1. Ru3AuAlB7 (space group Pm), -2% biaxial strain in the (001) plane: PET-MAD-S 1.6 (machine-learned potential) strain-induced change in total energy 7.085 meV/atom, avg. in-plane stress (+ = tension) -7.176 GPa
2. ScLiSTe (space group Pmm2): r²SCANh calculated minimum direct band gap 0.897 eV
3. Cd2Al3GaS8 (space group C2): PET-OMAD-S (machine-learned potential) mean atomic volume 22.1 Å³/atom
4. Ta2O5 (space group Cmmm), (100) biaxial strain, ε = +2%: GW (G0W0@PBE) calculated band gap 3.33 eV; vs observed: unstrained Ta2O5 (phase not stated): band gap = 3.9 eV
5. Sc2InAlN4 (space group C2/m), under +1.5% shear between [100] and [010]: DFT-PBE orientationally averaged effective hole mass (harmonic average) 0.804 m_e, strain-induced change in total energy 0.626 meV/atom, τ_shear 1.196 GPa
6. LaLuO3 (space group P3m1), (0001) biaxial strain, ε = -2%: HSE06@PBE calculated minimum direct band gap 6.358 eV; vs observed: LaLuO3 (Pnma): optical gap = 5.6 eV (at an unstated temperature, on a single crystal)
7. MgCdZnO3 (space group P-3m1), P-3m1-ordered, unlike-pair fraction 33%: TPSS (remark: doubtful: it includes the strain energy of another functional's geometry) energy per atom referenced to the P3m1 atomic arrangement 0.066 meV/atom
8. SiNiGe (space group P6_3/mmc): DFT-PBEsol density of states within about 0.2 eV of the Fermi energy 0.502 states/eV per atom
9. lonsdaleite (C) (space group P63/mmc), -4.5% biaxial strain in the (10-10) plane: DFT-PBE strain-induced change in total energy 101.4 meV/atom, avg. in-plane stress (+ = tension) -68.57 GPa
10. NbMo2WSe8 (space group Pmm2), (010) biaxial strain, ε = -0.75%: GFN1-xTB (tight binding) density of states within about 0.4 eV of the Fermi energy 0.393 states/eV per atom, strain-induced change in total energy 0.968 meV/atom, avg. in-plane stress (+ = tension) -1.197 GPa
11. Pb2ZrHfO6 (space group P4/mmm): DFT (LDA) calculated band gap 2.35 eV
12. CdO, 2D sheet, fixed SnO cell: DFT-HSE06 VBM depth below vacuum 6.11 eV
13. HfWO5 (space group Pmm2), +2% biaxial strain in the (001) plane: DFT-PBEsol mean atomic volume 14.5 Å³/atom
14. LiFeF4 (space group I4_1/amd), external pressure of 5 GPa: DFT-PBE (remark: not the ground state; doubtful) conduction-band effective mass 6.00 m_e
15. InAl2As3 (space group P3m1), fixed InAl2Sb3 cell: DFT-PBE incompressibility 16 GPa
16. VCoSi4 (space group R-3m): RPBE density of states within about 0.2 eV of the Fermi energy 0.448 states/eV per atom